ordered Sc2Si0.5Ge0.5O5 in I-4m2, #119 by r²SCAN -> volume 12.9 A^3/atom
CdGa2GeAs4 in I-42m, on the lattice of CdGa2SnAs4 by r²SCAN -> mean nearest-neighbour (NN) spacing 2.520 Å, average nearest-neighbor distance at the 4-coordinate Ge site 2.489 Å
lithium niobium vanadium sulfide Li2NbVS4 in P-6m2, #187 by PET-OMat-S (machine-learned potential) (remark: without LO-TO splitting) -> highest phonon wavenumber at q = 0 (without LO–TO splitting) 411 1/cm
zirconium niobium carbide ZrNb2C2 in Immm, #71 by PET-MAD-S 1.6 (machine-learned potential) -> G_Hill 121.2 GPa, Young's modulus (Voigt–Reuss–Hill average) 298.9 GPa, ν_VRH 0.233, longitudinal wave speed cL in a polycrystal 7.006 km s⁻¹, transverse wave speed cT in a polycrystalline solid 4.132 km s⁻¹, θD^el 564.4 K
intermetallic CoPd3Ni3 in R3m, #160 by SevenNet-0 (machine-learned potential) -> E_f 0.08 eV atom⁻¹
sulfur in P3221, #154 by rev-vdW-DF2 (remark: doubtful: it relaxed to a cell whose proportions differ from the given one's by over 8%) -> volume 23.7 A^3/atom [experiment: S (Fddd): volume = 25.76 Å³/atom (298 K, diffraction)]
potassium beryllium phosphide KBeP in P63/mmc, #194 by r²SCAN -> electron effective mass m* 0.44 m_e
intermetallic FeCu2Pt2Pd4 in Imm2, #44 by EAM (force field) -> volume 13.6 A^3/atom
niobium molybdenum nitride Nb2Mo3N5 in P-6m2, #187 by PET-OMat-S (machine-learned potential) (remark: without LO-TO splitting) -> highest phonon wavenumber at q = 0 (without LO–TO splitting) 593 1/cm
intermetallic HfRhAgSn in F-43m, #216 by r²SCAN -> mass density 11.81 g/cm³, mean nearest-neighbour (NN) spacing 2.852 Å, cell parameter a 6.586 Å, average nearest-neighbor distance at the 8-coordinate Hf site 2.852 Å
cesium aluminum telluride CsAlTe2 in Immm, #71 by HSE -> computed band gap 2.39 eV
titanium vanadium indium carbide TiVInC in P63mc, #186 by DFT-LDA -> DOS near EF (about ±0.2 eV) 0.598 states/eV per atom